barium manganese fluoride (BaMnF4) (#36) by r2SCANh => isotropic shear modulus 24.2 GPa, isotropic Young's modulus 63.9 GPa, isotropic Poisson's ratio 0.320, elastic constant C11 145 GPa, elastic constant C12 40.9 GPa, elastic constant C13 61.0 GPa
α-boron suboxide by PBE+D3 => isotropic shear modulus 211 GPa, isotropic Young's modulus 487 GPa, isotropic Poisson's ratio 0.152, elastic constant C11 597 GPa, elastic constant C12 129 GPa, elastic constant C13 51.5 GPa [observed: shear modulus 203 GPa (ceramic, 298 K, with <1% boron, extrapolated to zero porosity), Young's modulus 484 GPa (polycrystal, 99% dense, pulse-echo ultrasound)]
rock-salt cesium fluoride (#225) by LAK => isotropic shear modulus 11.5 GPa, isotropic Young's modulus 30.6 GPa, isotropic Poisson's ratio 0.334, elastic constant C11 61.3 GPa, elastic constant C12 15.5 GPa, elastic constant C13 15.5 GPa [observed: shear modulus 9.61 GPa (NaCl structure, polycrystal, 298 K, Voigt-Reuss-Hill average of single-crystal constants, from single-crystal elastic constants), Young's modulus 25.41 GPa (NaCl structure, polycrystal, 298 K, Voigt-Reuss-Hill average of single-crystal constants, from single-crystal elastic constants), Poisson's ratio 0.323 (NaCl structure, polycrystal, 298 K, Voigt-Reuss-Hill average of single-crystal constants, from single-crystal elastic constants), C11 44.06 GPa (NaCl structure), C12 13.8 GPa (NaCl structure, single crystal, 298 K, adiabatic, ultrasonic)]
CsCl-type cesium iodide (#221) by LAK => isotropic shear modulus 8.05 GPa, isotropic Young's modulus 20.5 GPa, isotropic Poisson's ratio 0.271, elastic constant C11 27.1 GPa, elastic constant C12 8.8 GPa, elastic constant C13 8.8 GPa [observed: shear modulus 7.4 GPa (298 K, Hill average of single-crystal elastic constants, ultrasonic), Young's modulus 18 GPa, Poisson's ratio 0.26 (CsCl type), C11 24.46 GPa (CsCl type, single crystal, 298 K), C12 6.6 GPa (CsCl structure, 298 K, adiabatic)]
Na3Li(SO4)2·6H2O (R3c) by vdW-DF-cx => isotropic shear modulus 15.6 GPa, isotropic Young's modulus 39.8 GPa, isotropic Poisson's ratio 0.277, elastic constant C11 53.0 GPa, elastic constant C12 19.8 GPa, elastic constant C13 17.5 GPa
tetragonal silver thiogallate by HSE06 => isotropic shear modulus 22.6 GPa, isotropic Young's modulus 60.7 GPa, isotropic Poisson's ratio 0.344, elastic constant C11 87.2 GPa, elastic constant C12 54.6 GPa, elastic constant C13 55.3 GPa [observed: shear modulus 19 GPa, Young's modulus 52 GPa, Poisson's ratio 0.37, C11 87.9 GPa (tetragonal, single crystal, 298 K), C12 58.4 GPa (chalcopyrite, Brillouin scattering), C13 59.2 GPa (chalcopyrite, Brillouin scattering)]
rock-salt barium monoxide (#225) by HSEsol => isotropic shear modulus 39.5 GPa, isotropic Young's modulus 102 GPa, isotropic Poisson's ratio 0.294, elastic constant C11 142 GPa, elastic constant C12 52.7 GPa, elastic constant C13 52.7 GPa [observed: shear modulus 36.7 GPa (rock salt, 280 K, adiabatic, Hill average of single-crystal constants, ultrasonic pulse), Poisson's ratio 0.297 (rock salt, 298 K, adiabatic, Hill average of single-crystal constants, ultrasonic pulse), C11 125.7 GPa (single crystal, 293 K, ultrasonic), C12 48.1 GPa (single crystal, 293 K, ultrasonic)]
cubic perovskite BTO by revTPSS => isotropic shear modulus 117 GPa, isotropic Young's modulus 286 GPa, isotropic Poisson's ratio 0.228, elastic constant C11 312 GPa, elastic constant C12 107 GPa, elastic constant C13 107 GPa [observed: Young's modulus 120 GPa (cubic, ceramic, above Tc), C11 214 GPa (cubic), C12 140 GPa (cubic); BaTiO3 (P4mm): Poisson's ratio 0.31 (polycrystal); BaTiO3 (tetragonal, P4mm): shear modulus 67 GPa (polycrystal, 293 K, isotropic average from single-crystal data)]
akimotoite (MgSiO3) (R-3) by HSE06 => isotropic shear modulus 133 GPa, isotropic Young's modulus 330 GPa, isotropic Poisson's ratio 0.242, elastic constant C11 468 GPa, elastic constant C12 156 GPa, elastic constant C13 80.5 GPa [observed: shear modulus 132 GPa (ilmenite, 298 K, Voigt-Reuss-Hill average), Poisson's ratio 0.24 (akimotoite), C11 472 GPa (ilmenite structure, 298 K), C12 168 GPa (ilmenite structure, 298 K), C13 70 GPa (ilmenite, single crystal); MgSiO3 (phase not stated): Young's modulus 90 GPa (ceramic)]
cubic Laves phase LaAl2 (Fd-3m) by rVV10 => isotropic shear modulus 47.1 GPa, isotropic Young's modulus 115 GPa, isotropic Poisson's ratio 0.221, elastic constant C11 141 GPa, elastic constant C12 32.2 GPa, elastic constant C13 32.2 GPa [observed: C11 144 GPa]
delafossite palladium cobaltate (#166) by r2SCAN => isotropic shear modulus 96.6 GPa, isotropic Young's modulus 254 GPa, isotropic Poisson's ratio 0.315, elastic constant C11 351 GPa, elastic constant C12 132 GPa, elastic constant C13 140 GPa
Rb2CuCl4 (Cmce) by vdW-DF-cx => isotropic shear modulus 8.14 GPa, isotropic Young's modulus 20.9 GPa, isotropic Poisson's ratio 0.281, elastic constant C11 41.5 GPa, elastic constant C12 11.2 GPa, elastic constant C13 11.0 GPa
rock-salt SrSe (Fm-3m) by BEEF-vdW => isotropic shear modulus 26.7 GPa, isotropic Young's modulus 65.2 GPa, isotropic Poisson's ratio 0.221, elastic constant C11 88.4 GPa, elastic constant C12 14.3 GPa, elastic constant C13 14.3 GPa
rock-salt tin(II) telluride (#225) by BEEF-vdW => isotropic shear modulus 25.7 GPa, isotropic Young's modulus 62.4 GPa, isotropic Poisson's ratio 0.216, elastic constant C11 104 GPa, elastic constant C12 3.1 GPa, elastic constant C13 3.1 GPa [observed: shear modulus 20.8 GPa (isotropic average of measured elastic constants), Young's modulus 51.2 GPa (ultrasonic pulse echo), Poisson's ratio 0.267 (isotropic average of measured elastic constants), C11 112.5 GPa (298 K), C12 7.5 GPa (298 K)]
CuH (P63mc) by MS2 => isotropic shear modulus 33.9 GPa, isotropic Young's modulus 93.0 GPa, isotropic Poisson's ratio 0.372, elastic constant C11 166 GPa, elastic constant C12 99.2 GPa, elastic constant C13 98.7 GPa
MgAgAs-type ErPdSb by PBE0 => isotropic shear modulus 51.2 GPa, isotropic Young's modulus 131 GPa, isotropic Poisson's ratio 0.281, elastic constant C11 158 GPa, elastic constant C12 70.3 GPa, elastic constant C13 70.3 GPa [observed: Young's modulus 123 GPa (half-Heusler, polycrystal, spark plasma sintered, PEM)]
B2 MgAg (Pm-3m) by RPBE => isotropic shear modulus 26.1 GPa, isotropic Young's modulus 68.0 GPa, isotropic Poisson's ratio 0.301, elastic constant C11 72.5 GPa, elastic constant C12 49.1 GPa, elastic constant C13 49.1 GPa [observed: C11 84 GPa (B2, single crystal, 298 K), C12 59.3 GPa (beta', single crystal, 77 K)]
chromium gallium carbide (Cr2GaC) (#194) by MS2 => isotropic shear modulus 93.2 GPa, isotropic Young's modulus 232 GPa, isotropic Poisson's ratio 0.242, elastic constant C11 266 GPa, elastic constant C12 108 GPa, elastic constant C13 78.0 GPa
α-magnesium metal by r2SCAN => isotropic shear modulus 22.3 GPa, isotropic Young's modulus 56.3 GPa, isotropic Poisson's ratio 0.264, elastic constant C11 69.1 GPa, elastic constant C12 29.7 GPa, elastic constant C13 21.3 GPa [observed: shear modulus 17.3 GPa (A3, 298 K), Young's modulus 44 GPa (hcp), Poisson's ratio 0.277 (hcp (A3)), C11 59.7 GPa (experimental value quoted from the AIP Handbook), C12 25 GPa (hcp, single crystal, 298 K), C13 21.7 GPa]
barium hexaboride (BaB6) (#221) by r2SCAN0 => isotropic shear modulus 145 GPa, isotropic Young's modulus 332 GPa, isotropic Poisson's ratio 0.143, elastic constant C11 414 GPa, elastic constant C12 25.6 GPa, elastic constant C13 25.6 GPa [observed: Young's modulus 385.4 GPa (293 K)]
monazite lanthanum orthophosphate by optB86b-vdW => isotropic shear modulus 52.8 GPa, isotropic Young's modulus 137 GPa, isotropic Poisson's ratio 0.300, elastic constant C11 246 GPa, elastic constant C12 70.6 GPa, elastic constant C13 68.3 GPa [observed: shear modulus 52 GPa (monazite), Young's modulus 133 GPa (polycrystal), Poisson's ratio 0.28 (monazite)]
chalcopyrite copper aluminum sulfide by SCAN => isotropic shear modulus 39.2 GPa, isotropic Young's modulus 103 GPa, isotropic Poisson's ratio 0.309, elastic constant C11 120 GPa, elastic constant C12 70.5 GPa, elastic constant C13 74.8 GPa
BaV2O6·H2O (#19) by HSE06 => isotropic shear modulus 16.4 GPa, isotropic Young's modulus 41.2 GPa, isotropic Poisson's ratio 0.257, elastic constant C11 58.0 GPa, elastic constant C12 23.9 GPa, elastic constant C13 18.6 GPa
rock-salt PbTe (Fm-3m) by SCAN => isotropic shear modulus 26.4 GPa, isotropic Young's modulus 65.5 GPa, isotropic Poisson's ratio 0.240, elastic constant C11 114 GPa, elastic constant C12 5.8 GPa, elastic constant C13 5.8 GPa [observed: shear modulus 22.6 GPa, Young's modulus 54.1 GPa (300 K, from measured sound speeds, ultrasonic pulse-echo), Poisson's ratio 0.26, C11 107.95 GPa (altaite, 298 K), C12 7.7 GPa (single crystal, 298 K, adiabatic)]
fcc Ca (Fm-3m) by HSE06+D3 => isotropic shear modulus 10.5 GPa, isotropic Young's modulus 26.4 GPa, isotropic Poisson's ratio 0.258, elastic constant C11 24.3 GPa, elastic constant C12 15.1 GPa, elastic constant C13 15.1 GPa [observed: shear modulus 7.85 GPa (0 K), Young's modulus 20 GPa (fcc), Poisson's ratio 0.31 (348 K), C11 22.8 GPa (single crystal), C12 18.22 GPa (inelastic neutron scattering)]
ReO3-type scandium trifluoride by vdW-DF-cx => isotropic shear modulus 42.2 GPa, isotropic Young's modulus 110 GPa, isotropic Poisson's ratio 0.303, elastic constant C11 244 GPa, elastic constant C12 17.9 GPa, elastic constant C13 17.9 GPa
gadolinium calcium oxyborate (Ca4GdO(BO3)3) (#8) by LDA => isotropic shear modulus 42.2 GPa, isotropic Young's modulus 113 GPa, isotropic Poisson's ratio 0.337, elastic constant C11 181 GPa, elastic constant C12 76.7 GPa, elastic constant C13 94.3 GPa
rock-salt zirconium monocarbide (#225) by PBE0 => isotropic shear modulus 184 GPa, isotropic Young's modulus 440 GPa, isotropic Poisson's ratio 0.193, elastic constant C11 500 GPa, elastic constant C12 108 GPa, elastic constant C13 108 GPa [observed: shear modulus 172 GPa (single crystal, 298 K, carbon-deficient, C/Zr 0.89-0.94), Young's modulus 395 GPa (298 K), Poisson's ratio 0.2, C11 472 GPa (cubic, single crystal, 298 K), C12 98.7 GPa (cubic, single crystal, 298 K)]
Bi2Ga4O9 (Pbam) by r2SCAN+rVV10 => isotropic shear modulus 58.1 GPa, isotropic Young's modulus 148 GPa, isotropic Poisson's ratio 0.272, elastic constant C11 145 GPa, elastic constant C12 82.6 GPa, elastic constant C13 64.5 GPa
α-cesium chloride (#221) by vdW-DF3-opt2 => isotropic shear modulus 12.4 GPa, isotropic Young's modulus 30.9 GPa, isotropic Poisson's ratio 0.248, elastic constant C11 39.4 GPa, elastic constant C12 10.9 GPa, elastic constant C13 10.9 GPa [observed: shear modulus 9.91 GPa (CsCl type, 293 K, Hill average from single-crystal constants, ultrasonic pulse), Young's modulus 25 GPa (cubic, polycrystal, 293 K), Poisson's ratio 0.265 (CsCl type, 286 K, Hill average from single-crystal constants, ultrasonic pulse), C11 36.83 GPa (single crystal, 286 K), C12 8.82 GPa (CsCl type, single crystal, 298 K)]
half-Heusler zirconium nickel tin by r2SCAN+D3 => isotropic shear modulus 83.8 GPa, isotropic Young's modulus 209 GPa, isotropic Poisson's ratio 0.245, elastic constant C11 266 GPa, elastic constant C12 71.1 GPa, elastic constant C13 71.1 GPa [observed: shear modulus 85 GPa (half-Heusler, isotropic polycrystal, printed as c44, RUS), Young's modulus 241.1 GPa (half-Heusler, polycrystal, nanoindentation), Poisson's ratio 0.262 (half-Heusler, polycrystal, RUS)]
TiBe12 (I4/mmm) by OFR2 => isotropic shear modulus 138 GPa, isotropic Young's modulus 304 GPa, isotropic Poisson's ratio 0.102, elastic constant C11 360 GPa, elastic constant C12 -2.5 GPa, elastic constant C13 33.4 GPa [observed: shear modulus 127 GPa (ceramic, ultrasonic velocity), Young's modulus 294.9 GPa (polycrystal, nanoindentation), Poisson's ratio 0.099 (D2b)]